Calculated properties

We ran r2SCAN+rVV10 on hexagonal GaGeSe (P63mc) and found that its computed energy gap is 0.7 eV. When trigonal Sr2GaHf2N5 (P3m1) is calculated with HSE, the computed energy gap is 1.5 eV. We ran r²SCAN on orthorhombic BNT (Pmc21) and found that its computed energy gap is 2.7 eV. In experiments on Bi0.5Na0.5TiO3 (rhombohedral perovskite, R3c), the band gap is 3.07 eV (powder, UV-vis absorption). We ran DD-RSH-CAM with spin-orbit coupling on trigonal LuAgCd3Se5 (P3m1) and found that its computed energy gap is 1.9 eV. We ran r2SCAN+rVV10 on BaPdPb (P213) and found that its computed energy gap is 0.0 eV. We ran r2SCAN+rVV10 on InSn2Cl5 (P21/c) and found that its computed energy gap is 2.8 eV. We ran HSE on monoclinic lanthanum tantalum oxynitride (Cc) and found that its computed energy gap is 2.2 eV. Measurements on LaTaON2 (perovskite) find an optical gap of 2.0 eV (powder, from absorption onset wavelength, diffuse reflectance). We ran HSE on rhombohedral KHgF3 (R3c) and found that its computed energy gap is 2.9 eV. We ran r2SCAN+D4 on triclinic HgVO3 (P-1) and found that its computed energy gap is 2.2 eV. When cubic potassium trichloride (Pa-3) is calculated with r2SCAN+rVV10, the computed energy gap is 3.0 eV. When KGaBr4 (I41/a) is calculated with HSE, the computed energy gap is 4.4 eV. When cubic Li2IrSi (F-43m) is calculated with HSE, the computed energy gap is 0.0 eV. We ran r²SCAN on InAsO4 (Cmcm) (no spin) and found that its computed energy gap is 2.3 eV. When NaCN (Imm2) is calculated with r2SCAN+rVV10, the computed energy gap is 5.9 eV. When In2ZrBr6 (R-3) is calculated with r2SCAN+rVV10, the computed energy gap is 2.3 eV. We ran HSE on rhombohedral arsenic trihydroxide (R-3) and found that its computed energy gap is 5.4 eV.